MgHg₂SeTe₂ [P3m1, #156] was studied in PBE, where its B0 equals 36 GPa.

LiAgPtSn [F-43m] was studied in MACE-MPA-0 (machine-learned potential) (remark: without LO-TO splitting), where its highest optical phonon frequency at Γ equals 291 cm-1.

Within PBE, ordered Cd₀.₅Hg₀.₅Te [P6̄m2, #187] (Amm2 symmetry before relaxation) is found to have an average electron speed at the Fermi level of 2.858 10⁵ m/s and a ΔE relative to P6̄m2 of -0.17 meV/atom.

WTaSe₃Te [P3m1, #156] (-2.4% uniaxial strain parallel to [112̄0]) was studied in optB86b-vdW, where its near-Fermi-level density of states (DOS, window half-width ≈ 0.2 eV) equals 0.668 states/eV per atom.

Within rev-vdW-DF2, Ge₂SbAuTe₅ [P3m1, #156] is found to have a near-Fermi-level density of states (DOS, window half-width ≈ 0.2 eV) of 0.611 states/eV per atom.

Within PBEsol, Mg4S2SeTe [P3m1] is found to have an E_f of -1.2 eV/atom.

In the lab, MnCu2Al (Fm-3m) shows a saturation moment per atom of 1.02 μB (0 K). Within r2SCAN, MnCu2Al Heusler alloy [Fm-3m] is found to have a magnetic moment of 1.0 μB per atom.

LaScO₃ [P3̄m1, #164] (fixed LaYO₃ cell) was studied in PBE, where its average distance from each atom to its closest neighbor equals 2.271 Å and its average Sc-site bond length (4 nearest neighbors) equals 2.199 Å.

Within PBE, Cr3FeSi4 [R3] (+1.2% biaxial strain in the (0001) plane) is found to have a length of lattice vector a of 6.555 Å, a unit cell dimension c of 7.795 Å, a density ρ of 5.567 g cm⁻³, an average distance from each atom to its closest neighbor of 2.316 Å, a minimum first-shell distance around Si of 2.233 Å and a longest Si–neighbour distance in the first coordination sphere of 2.891 Å.

SnWS₃Se [P3m1, #156] was studied in LDA, where its near-Fermi-level density of states (DOS, window half-width ≈ 0.2 eV) equals 0.224 states/eV per atom.

NbNiSi4 [Amm2] (at 4 GPa) was studied in PBEsol, where its near-Fermi-level density of states (DOS, window half-width ≈ 0.2 eV) equals 0.527 states/eV per atom.

Within PBE, Sc₃BTl [Pm3̄m, #221] is found to have a B0 of 77 GPa.

Na6AsPO8 [P23] (at 2.5 GPa) was studied in PBEsol, where its calculated minimum vertical band gap equals 3.516 eV.

When PbS (Fm-3m) is measured, the bulk modulus is 58.6 GPa (295 K, Voigt-Reuss-Hill average of measured elastic constants). Within PBEsol, B1 PbS is found to have a B0 of 60 GPa.

Measurements on ZrO2 (P21/c) find a volume of 11.70 Å³/atom (diffraction). monoclinic ZrO₂ [P2₁/c, #14] was studied in LDA, where its volume equals 11 Å^3/atom.

In₆PAs₅ [P3m1, #156] was studied in LDA, where its density ρ equals 5.623 g cm⁻³, its average distance from each atom to its closest neighbor equals 2.587 Å, its length of lattice vector a equals 4.239 Å, its unit cell dimension c equals 20.77 Å and its average In-site bond length (4 nearest neighbors) equals 2.596 Å.

ThLa [Pm-3m] was studied in r2SCAN, where its length of lattice vector a equals 4.090 Å, its density ρ equals 9.002 g cm⁻³ and its average distance from each atom to its closest neighbor equals 3.542 Å.

In₂GaAl₃P₃As₃ [Cm, #8] was studied in SevenNet-l3i5 (machine-learned potential), where its volume equals 24 Å^3/atom.

Within PBEsol, Fe₂PtPd₃Ni₂ [Pmm2, #25] ((001) in-plane biaxial strain of +1.6%, no out-of-plane cell relaxation) is found to have a magnetic moment of 1.1 μB per atom.

ordered Sn₀.₅Ge₀.₅Te [R3m, #160] ((0001) in-plane biaxial strain of +2%, no out-of-plane cell relaxation) was studied in PBE, where its calculated bandgap energy equals 0.4 eV.

Within SevenNet-l3i5 (machine-learned potential), Sr3Ir2O7 [Ccce] (-1% uniaxial strain along [100]) is found to have a strain energy per atom of 0.453 meV/atom and a σ (uniaxial, tension positive) of -1.051 GPa.

HfZrCrN₃ [P3m1, #156] (+1.5% uniaxial strain parallel to [11̄00]) was studied in r2SCAN, where its near-Fermi-level density of states (DOS, window half-width ≈ 0.4 eV) equals 0.268 states/eV per atom and its maximum atom-resolved spin moment equals 2.309 μB.

In the lab, Si (Ia-3) shows a volume of 18.26 Å³/atom (diffraction). Si [Ia3̄, #206] was studied in MACE-MPA-0 (machine-learned potential), where its volume equals 18 Å^3/atom.

Within r2SCAN, In₂GaAlO₆ [R3, #146] is found to have a conduction-band effective mass of 0.24 m₀.